formula & space group & case & method & remark & result & experiment \\
\hline
Cd3Se2Te & Cmc2_1, no. 36 & -3.6% [100] uniaxial strain & bond-order (force field) & - & atomic volume 29 Å3/atom & - \\
ZrWGe & Ima2, no. 46 & cell parameters taken from ZrWSi & DFT-PBE & - & density of electronic states g(E) within roughly 0.2 eV on either side of the Fermi level 0.527 states/eV per atom & - \\
SnHfO3 & R-3, no. 148 & +3% (0001) biaxial strain & DFT (LDA) & doubtful: it relaxed to a cell whose proportions differ from the given one's by over 8% & atomic volume 16 Å3/atom & - \\
rock-salt PbTe & Fm-3m, no. 225 & - & DFT-PBE & without LO-TO splitting & ω_max(Γ) 31 cm-1 & highest zone-centre phonon = 31.69 cm⁻¹ (300 K, zone-centre TO phonon) \\
orthorhombic MgSiN2 & Pna2_1, no. 33 & - & DFT-PBEsol & - & lowest q = 0 optical phonon frequency ν_opt (minus sign if imaginary) 212.1 cm-1; orientationally averaged electronic relative permittivity ε_r,∞ 4.422 & - \\
Li2MnCoP2 & P-4m2, no. 115 & - & PET-OMat-S (machine-learned potential) & - & atomic volume 13 Å3/atom & - \\
ZrRuN2 & R-3m & +2.4% shear strain between [0001] and [1-100] & BLYP & without LO-TO splitting & ω_max(Γ) 565 cm-1 & - \\
SrTiO3 & Cmcm & on the lattice of SrHfO3 & optB88-vdW & - & computed band gap 1.6 eV & unstrained SrTiO3 (Pm-3m): band gap = 3.2 eV (bulk) \\
TlLi3H8N4 & I-4 & - & DFT-PBEsol & - & atomic volume 10 Å3/atom & - \\
Ti4C3N & Pm-3m, no. 221 & - & DFT-PBEsol & - & density of electronic states g(E) within roughly 0.2 eV on either side of the Fermi level 0.221 states/eV per atom; Voigt–Reuss–Hill shear modulus 208.1 GPa; Young's modulus (Voigt–Reuss–Hill average) 499.3 GPa; single-crystal elastic constant C11 585.8 GPa; single-crystal elastic constant C12 123.2 GPa; single-crystal elastic constant C44 193.8 GPa & - \\
Ti4AgCu3 & Amm2, no. 38 & +2% (001) biaxial strain & DFT-PBE & - & atomic volume 15 Å3/atom & - \\
NiTe & - & 2D form & DFT (LDA) & - & computed band gap 0.0 eV & - \\
TaVC2 & P3m1 & - & DFT-r2SCAN & - & magnetic moment per atom 0.1 μB per atom & - \\
Mo2RuCo & P3m1, no. 156 & - & DFT-PBEsol & - & atomic volume 14 Å3/atom & - \\
Ba2PCl & R-3m, no. 166 & +0.8% [11-20] uniaxial strain & HSE06@PBE & - & computed minimum direct band gap 1.822 eV & - \\
ordered Si0.5Ge0.5 & P6_3/mmc, no. 194 & - & DFT-PBEsol & - & density of electronic states g(E) within roughly 0.2 eV on either side of the Fermi level 0.363 states/eV per atom; average Fermi velocity 11.15 10⁵ m/s; Voigt–Reuss–Hill shear modulus 28.06 GPa; Young's modulus (Voigt–Reuss–Hill average) 75.48 GPa; total-energy difference E − E_P3m1 255.5 meV atom⁻¹ & - \\
CoPt2Ni3 & Cm, no. 8 & +1.6% (100) biaxial strain & DFT-PBEsol & - & computed band gap 0.0 eV & - \\
IrWO5 & Amm2, no. 38 & - & DFT-PBEsol & - & atomic volume 13 Å3/atom & - \\
LaTiAl2O6 & R32 & on the lattice of LaYAl2O6 & DFT-PBE & - & lowest q = 0 optical phonon frequency ν_opt (minus sign if imaginary) -210.1 cm-1 & - \\
Ba2Sr2MoRuO8 & Amm2, no. 38 & +1% (001) biaxial strain & DFT-PBE & - & unit cell dimension a 5.650 Å; lattice parameter b 5.654 Å; c lattice constant 13.19 Å; crystallographic density D_x 6.106 g/cm^3; average nearest-neighbor distance ⟨d_NN⟩ 2.175 Å; distance from molybdenum to the closest atom in its first coordination shell 1.946 Å & - \\
Sn4Ge4Te9S3 & P1, no. 1 & -4.5% [100] uniaxial strain & rVV10 & - & atomic volume 32 Å3/atom & - \\
Cd3HgS3Se & Pm, no. 6 & +3% [001] uniaxial strain & Stillinger-Weber (force field) & - & atomic volume 26 Å3/atom & - \\
monoclinic InSe & - & +1.5% (010) biaxial strain & PET-OMAD-S+D3(BJ) (machine-learned potential) & without LO-TO splitting & ω_max(Γ) 211 cm-1 & unstrained InSe (gamma (layered), R3m): highest zone-centre phonon = 227 cm⁻¹ (Raman) \\
NbAg & Pmma, no. 51 & - & DFT-r2SCAN & - & atomic volume 17 Å3/atom & - \\